DFT results

DFT-r2SCAN gives TiMo3 (No. 123) (remark: without LO-TO splitting) a highest phonon wavenumber at q = 0 (without LO–TO splitting) of 307 cm-1. DFT-PBE gives 3R-CaSi2 (No. 166) a calculated energy gap of 0.00 eV. Experimentally, it has a band gap of 0 eV (3-layer polytype, metallic, no gap). LDA (VWN) predicts that Sc2C (No. 166) (lattice fixed to that of Y2C) has a calculated energy gap of 0.00 eV. DFT (LDA) gives Zn3STe2 (No. 119) a hole effective mass (harmonic mean over directions) of 0.197 m0. DFT-PBEsol predicts that CdAs2O6 (No. 162) has a conduction-band effective mass of 0.25 m0. PET-OMAD-S (machine-learned potential) gives rock-salt RbH (Fm-3m) (remark: without LO-TO splitting) a highest phonon wavenumber at q = 0 (without LO–TO splitting) of 405 cm-1. MACE-MPA-0 (machine-learned potential) predicts that Sr2PbO3 (No. 71) has a lowest q = 0 optical phonon frequency ν_opt (minus sign if imaginary) of -164.5 cm-1. PET-OMAD-S (machine-learned potential) predicts that Ni2TlS2 (No. 139) has a modulus of rigidity (Hill average) of 12.63 GPa, a VRH-averaged elastic modulus E of 35.24 GPa, an elastic stiffness constant C11 of 88.55 GPa, an elastic stiffness constant C12 of 48.62 GPa, an elastic stiffness constant C13 of 49.76 GPa and an elastic stiffness constant C33 of 53.79 GPa. DFT-r2SCAN gives LaYO3 (No. 156) (6 GPa) (remark: doubtful) a hole effective mass (harmonic mean over directions) of 1.202 m0. DFT (LDA) gives hexagonal WC (No. 187) (5 GPa) an electronic DOS in a window of about ±0.2 eV centered on the Fermi energy of 0.148 states/eV per atom, a polarization-averaged intraband plasma energy of 3.485 eV, a ħω_p,ab of 3.545 eV, a c-axis Drude plasma frequency of 3.364 eV, a (ρλ)_avg over directions of 23.30 10⁻¹⁶ Ω m² and a bulk resistivity × MFP, basal plane of 22.00 10⁻¹⁶ Ω m². DFT-PBE gives α-Ti (No. 194) an electronic DOS in a window of about ±0.2 eV centered on the Fermi energy of 1.100 states/eV per atom, a Fermi-surface average of v_F of 2.550 10⁵ m/s, a polarization-averaged intraband plasma energy of 3.812 eV, a ħω_p,ab of 3.780 eV, a c-axis Drude plasma frequency of 3.877 eV and a (ρλ)_avg over directions of 11.70 10⁻¹⁶ Ω m². As measured, Ti (P63/mmc) has a plasma energy of 2.52 eV (Drude fit by eye to infrared optical constants). DFT-PBEsol predicts that InBN2 (No. 115) has a cell volume per atom of 9.9 Å³/atom.